Computed values

| formula | symmetry | system | functional | remark | result | experimental value |
|---|---|---|---|---|---|---|
| monoclinic Al₂NiRu | P2₁ | - | PBEsol | - | formation energy -0.5 eV/atom | - |
| ZnTe | F-43m | - | GW (G0W0@PBE) | - | calculated band gap 2.3 eV | band gap = 2.26 eV (298 K) |
| rhombohedral ordered Si₀.₅Ge₀.₅ | R3m | - | PBEsol | - | volume 21 Å³/atom | - |
| RbKCa2F6 | Fm-3m | - | vdW-DF2 | - | formation energy -3.9 eV/atom | - |
| tetragonal lead titanium oxide | P4mm | ε_biax = -1% in the (001) plane | GW (G0W0@LDA) | - | calculated smallest direct gap 4.118 eV | - |
| CrPS4 | C2/m | no spin | optB88-vdW | - | volume 18 Å³/atom | CrPS4 (C2): volume = 20.16 Å³/atom (diffraction) |
| WMoTe4 | P-6m2 | at 4 GPa | HSE06 | - | calculated band gap 0.9 eV | - |
| Ag3Sb | Pmm2 | - | r2SCAN | - | lattice constant a 3.242 Å; lattice constant b 4.709 Å; lattice constant c 5.162 Å; density 9.385 g/cm³; mean distance to the nearest neighbour 2.919 Å; shortest distance from Ag to its first shell of neighbours 2.896 Å | a = 2.979, b = 4.813, c = 5.215 Å (diffraction, on the paper's own axes), density = 9.712 g/cm³ (dyscrasite, measured on natural mineral) |
| cubic double perovskite GaSr₂SbO₆ | - | ε_biax = +2% in the (110) plane | rSCAN | - | calculated band gap 1.4 eV | unstrained GaSr2SbO6 (I4/m): band gap = 3.52 eV (powder, 295 K, diffuse reflectance) |
| tetragonal Sn₂ZrBa₃O₉ | P4/mmm | - | PBEsol | - | volume 14 Å³/atom | - |
| tetragonal ordered SnS₀.₅Te₀.₅ | P4/mmm | external pressure of 1 GPa | PBEsol | without LO-TO splitting | highest zone-center phonon frequency 121 cm-1 | - |
| hexagonal ReHfS₂Se₂ | P6̄m2 | ε_biax = +3.6% in the (0001) plane | LDA | - | density of states within about 0.2 eV of the Fermi level 0.378 states/eV per atom | - |